DFT results

A (010)-oriented surface of SnSi₂ (tin silicide) (No. 44) (12.4 Å film, hydrogen-capped) was studied in HSE06@PBE, where its calculated band gap equals 1.2 eV.
barium tetrafluorostannate (BaSnF₄) (No. 129) was studied in PBE0@PBE, where its calculated band gap equals 5.1 eV.
Within r²SCAN+rVV10, a 2D slab of MoSTe (No. 156) (2 layers) (remark: doubtful: the gap is so narrow that the bands may be crossed or inverted) is found to have a calculated band gap of 0.1 eV.
the bcc molybdenum(110) surface (17.9 Å film) was studied in r²SCAN+rVV10, where its calculated band gap equals 0.0 eV. As measured, bulk Mo (Im-3m) has a band gap of 0 eV (a metal, no gap).
zirconium(IV) sulfide (ZrS₂) (No. 29) was studied in r²SCAN+rVV10, where its calculated band gap equals 1.2 eV. In the lab, ZrS2 (1T octahedral layered, P-3m1) shows a band gap of 1.68 eV.
A 2D slab of AlB₃N₄ was studied in MS2, where its calculated band gap equals 4.4 eV.
Within HSE06@PBE, a (010)-oriented surface of lanthanum tantalate (LaTaO₄) (No. 13) (11.3 Å film) is found to have a calculated band gap of 6.0 eV.
A (10-10)-oriented surface of molybdenum mononitride (MoN) (No. 194) (9.8 Å film) was studied in BLYP, where its calculated band gap equals 0.0 eV. Measurements on bulk MoN (P63mc) find a band gap of 0 eV (a metal, no gap).
Within HSE06@PBE, GaAl₂N₂As (No. 4) is found to have a calculated band gap of 2.9 eV.
Within r2SCAN, a (100)-oriented surface of SnPtTe₄ (tin platinum telluride) (No. 12) (21.9 Å film) is found to have a calculated band gap of 0.0 eV.
Within HSE06@PBE, BaSrCd₂As₄O₁₄ (No. 1) is found to have a calculated band gap of 4.3 eV.
Within PBEsol, Ta3W5 (Pmmm) is found to have a calculated band gap of 0.0 eV.
KNaPdH₄ (potassium sodium palladium hydride) (No. 119) was studied in GW (G0W0@PBE), where its calculated band gap equals 4.0 eV.
Ga₃NO₃ (No. 176) was studied in PBE+D3(BJ) (remark: doubtful: the gap is so narrow that the bands may be crossed or inverted), where its calculated band gap equals 0.1 eV.
Within PBEsol, the intermetallic PtCu₃(111) surface (No. 221) (8.6 Å film) is found to have a calculated band gap of 0.0 eV. As measured, bulk PtCu3 (ordered L1_2, Pm-3m) has a band gap of 0 eV (metallic, no gap).
A (001) slab of lead(II) selenide (PbSe) (about 9 Å thick) was studied in LDA (VWN), where its calculated band gap equals 0.6 eV.
the Cd₂PCl(11-20) surface (No. 160) (4.3 Å film) was studied in WC, where its calculated band gap equals 2.0 eV.
Within HSE06, Al4As3P (Pm) is found to have a calculated band gap of 2.0 eV.
Within HSE06@PBE, SnSSe (No. 74) is found to have a calculated band gap of 1.1 eV. As measured, SnSSe (alloy, P-3m1) has a band gap of 1.59 eV (nanostructure, diffuse reflectance).
LuFe₂B₂C (No. 69) was studied in SCAN, where its calculated band gap equals 0.0 eV.
Within PBEsol0, Sc₃BiO₆ (scandium bismuth oxide) (No. 146) is found to have a calculated band gap of 4.8 eV.
the SnPb₂SiCGe₃(010) surface (No. 38) (8.3 Å film) was studied in PBE, where its calculated band gap equals 0.0 eV.
SrMgO4 (P21/c) was studied in HSE06@PBE, where its calculated band gap equals 4.9 eV.
Within PBE+D3(BJ), a 2D slab of Ta₂Mo₂O₁₁ (tantalum molybdenum oxide) (No. 166) (2 layers) is found to have a calculated band gap of 2.7 eV.